{"formula": "Au3 Zn1 (11-20)", "sg": "P-6m2", "case": "5.8 Å film", "xc": "DFT (r2SCAN)", "work function [eV]": 4.77}
{"formula": "Ca1 Ga1 Ge1 Rh2", "sg": "I4mm", "xc": "r2SCAN+SOC", "remark": "doubtful: it includes the strain energy of another functional's geometry", "energy of formation [eV per atom]": -0.83}
{"formula": "Co2 Ru5 (11-20)", "sg": "R-3m", "case": "4.0 Å film", "xc": "DFT (r2SCAN)", "remark": "doubtful", "work function [eV]": 4.29}
{"formula": "Cd2ZrScBi2", "sg": "P-4m2", "xc": "DFT (r2SCAN)", "calculated band gap [eV]": 0.00}
{"formula": "La2H5", "sg": "I41/amd", "case": "(110) surface, 9.7 Å film", "xc": "DFT-LDA", "work function [eV]": 2.25}
{"formula": "ordered HfS0.75SeTe0.25", "sg": "Pm", "case": "neutral Se on the S site (site 3 of 3), 24-atom cell, from the pure elements", "xc": "DFT (PBEsol)", "remark": "doubtful: it includes the strain energy of another functional's geometry", "defect formation energy [eV]": 0.49}
{"formula": "α-Ti2O3", "case": "Cu at the Ti position, 1 in 16", "xc": "DFT (PBEsol)", "density of states within about 0.4 eV of the Fermi level [states/eV per atom]": 0.489}
{"formula": "ordered Zn0.2Cd0.2Hg0.6S0.4Te0.6", "sg": "Pm", "xc": "DFT (PBEsol)", "volume [Å³ per atom]": 29.3}
{"formula": "Al1 Co2 Zr2", "sg": "Immm", "xc": "hybrid DFT (HSE06)", "remark": "doubtful: it includes the strain energy of another functional's geometry", "energy of formation [eV per atom]": -0.24}
{"formula": "Au1 Ca5 Si2", "sg": "Fmmm", "xc": "DFT (r2SCAN)", "density of states within about 0.4 eV of the Fermi level [states/eV per atom]": 0.538}
{"formula": "Co3 Ga4", "sg": "R-3m", "case": "Fe at the Co position (11-fold site), 1 in 12", "xc": "OFR2", "density of states within about 0.4 eV of the Fermi level [states/eV per atom]": 0.720, "spin polarisation near the Fermi level [%]": -12.05, "net spin moment of the cell [μB]": 2.321, "largest spin moment on one atom [μB]": 1.507}
{"formula": "As1 Fe2 Ni1", "sg": "I4/mmm", "xc": "TM", "remark": "doubtful: it includes the strain energy of another functional's geometry", "energy of formation [eV per atom]": -0.16}
{"formula": "TaMnCoGa", "sg": "F-43m", "case": "Fe substituting for Co, 1 in 8", "xc": "DFT (PBEsol)", "density of states within about 0.4 eV of the Fermi level [states/eV per atom]": 0.839}
{"formula": "Sc4Ru2PdGa", "sg": "R-3m", "case": "Ir substituting for Ru, 1 in 8", "xc": "DFT (r2SCAN)", "lattice constant a [Å]": 4.588, "lattice constant c [Å]": 22.61, "mean distance from the doped site to its 8 nearest neighbours [Å]": 2.816, "change in volume per atom [%]": 0.172}
{"formula": "ScNi2Ga", "sg": "Fm-3m", "xc": "HSE12", "density of states within about 0.4 eV of the Fermi level [states/eV per atom]": 0.408}
{"formula": "Sn1 Zr2 (100)", "sg": "I4/mmm", "case": "9.3 Å film", "xc": "PET-MAD-S 1.6 (machine-learned potential)", "surface energy [J/m²]": 1.89}
{"formula": "Fe1 Hf1 P1 (100)", "sg": "Pnma", "case": "15.5 Å film", "xc": "DFT (r2SCAN)", "surface energy [J/m²]": 2.52}
{"formula": "Ba5 Bi3", "sg": "P63/mcm", "case": "K at the Ba position (14-fold site), 1 in 20", "xc": "DFT (r2SCAN)", "substitution energy [eV]": 0.46}
{"formula": "Cl6 Mg1 V2", "sg": "C2/m", "case": "freestanding sheet, 1 layer", "xc": "rVV10", "remark": "not the ground state; doubtful", "mean electron mass [electron masses]": 1.17}
{"formula": "Ca4 N1 Pd2 (100)", "sg": "I4/mmm", "case": "11.7 Å film", "xc": "rev-vdW-DF2", "remark": "doubtful: it includes the strain energy of another functional's geometry", "surface energy [J/m²]": 0.75}
{"formula": "Al4 Ru5 Ta1", "sg": "P-1", "case": "neutral missing Ru atom (next to 6 Al, 6 Ru and 2 Ta), 30-atom cell, from the pure elements", "xc": "DFT (PBEsol)", "defect formation energy [eV]": 2.04}
{"formula": "Cu6 Pd2 Sn3", "sg": "C2/m", "xc": "DFT (PBEsol)", "density of states within about 0.4 eV of the Fermi level [states/eV per atom]": 0.294, "energy of mixing from Pd8Sn3 and Cu8Sn3 in the C2/m structure [meV/atom]": -38.46}
{"formula": "Mo2 Ta1 W1 (010)", "sg": "Immm", "case": "11.2 Å film", "xc": "hybrid DFT (HSE06)", "calculated band gap [eV]": 0.00}
{"formula": "Al2 Ca1 O4", "sg": "P21/m", "case": "H at the O position (site 3 of 4), 1 in 16", "xc": "hybrid DFT (HSE06)", "substitution energy [eV]": 7.51}
{"formula": "ordered SnS0.5Se1.5", "sg": "R-3m", "case": "freestanding sheet, 1 layer", "xc": "r2SCAN+rVV10", "electron affinity [eV]": 5.33}
{"formula": "ordered In0.375Ga0.125Al0.5N", "sg": "Cm", "case": "neutral missing Al atom (site 3 of 4), 32-atom cell, from the pure elements", "xc": "DFT (PBEsol)", "remark": "doubtful: the cell isn't fully relaxed", "defect formation energy [eV]": 8.87}
{"formula": "ordered In0.25Ga0.5Al0.25As", "sg": "Pm", "case": "neutral missing As atom (next to 2 Al, 1 Ga and 1 In), 32-atom cell", "xc": "revTPSS", "remark": "doubtful: the moment doesn't fit the electron count, so bands are partly filled on this k-mesh", "calculated widest gap near the Fermi level [eV]": 0.351, "calculated gap between filled and empty levels [eV]": 0.000}
{"formula": "ordered Hg0.25Zn0.75Te", "sg": "Pmn21", "xc": "r2SCAN+rVV10", "calculated widest gap near the Fermi level [eV]": 1.184, "calculated gap between filled and empty levels [eV]": 1.184}
{"formula": "Pd5 Sb1 Ti1", "sg": "P4/mmm", "case": "Pb at the Sb position, 1 in 4", "xc": "DFT (r2SCAN)", "density of states within about 0.4 eV of the Fermi level [states/eV per atom]": 0.535}
{"formula": "Co1 Cu2 Ru1", "sg": "P4/mmm", "case": "Pt at the Co position, 1 in 9", "xc": "DFT (r2SCAN)", "density of states within about 0.4 eV of the Fermi level [states/eV per atom]": 0.742, "spin polarisation near the Fermi level [%]": -15.82, "net spin moment of the cell [μB]": 28.16, "largest spin moment on one atom [μB]": 2.069}
{"formula": "Ir2 Sn3 (100)", "sg": "C2/c", "case": "9.9 Å film", "xc": "HSE12", "calculated band gap [eV]": 0.00}
{"formula": "Au5 Sn1", "sg": "R32", "xc": "DFT (r2SCAN)", "volume [Å³ per atom]": 18.4, "observed": "volume 17.88 Å³/atom (diffraction)"}